Calculations on triclinic Rb₂InBiBrCl₅ (No. 1) with PET-MAD-S 1.6 (machine-learned potential) yield a volume of 35.6 A^3/atom.
Calculations on hexagonal CeCuAl (No. 189) with r²SCAN (remark: doubtful) yield a volume of 20.2 A^3/atom.
Calculations on tetragonal Ti₅In₄Al (No. 123) with PBEsol yield a volume of 17.9 A^3/atom.
Calculations on monoclinic Cd₂Zn₄S₃Se₃ (No. 8) with Stillinger-Weber (force field) yield a volume of 22.9 A^3/atom.
With SevenNet-l3i5 (machine-learned potential), we obtain for tetragonal IrNiCu₂ (No. 99) a volume of 12.5 A^3/atom.
With HSE06, we obtain for orthorhombic LaAuGa₂ (No. 63) a volume of 21.0 A^3/atom.
Calculations on tetragonal Ta₄PtNi (No. 124) with PET-OMat-S (machine-learned potential) yield a volume of 16.7 A^3/atom.
Calculations on monoclinic Cs₂LaBiSe₄ (No. 10) with r²SCAN yield a volume of 35.4 A^3/atom.
Calculations on orthorhombic SnCSi₆ (No. 24) with PET-MAD-S 1.6 (machine-learned potential) yield a volume of 18.4 A^3/atom.
Calculations on In5As4Sb (Imm2) with PBEsol yield a volume of 29.4 A^3/atom.
With HSE06+D3, we obtain for SbAsO3 (P21/c) a volume of 16.6 A^3/atom. When it is measured, the volume is 16.33 Å³/atom (diffraction).
Calculations on CrIr3 (P63/mmc) with SCAN+rVV10 yield a volume of 13.0 A^3/atom.
With PBEsol, we obtain for monoclinic Ge₅S₆ (No. 12) a volume of 19.1 A^3/atom.
With PBEsol, we obtain for hexagonal LaC₈ (No. 191) a volume of 11.2 A^3/atom.
With r²SCAN, we obtain for rhombohedral InAl₄N₂P₃ (No. 160) a volume of 17.2 A^3/atom.
Calculations on orthorhombic Nb₄CoAg₂ (No. 65) with SOGGA11 yield a volume of 16.9 A^3/atom.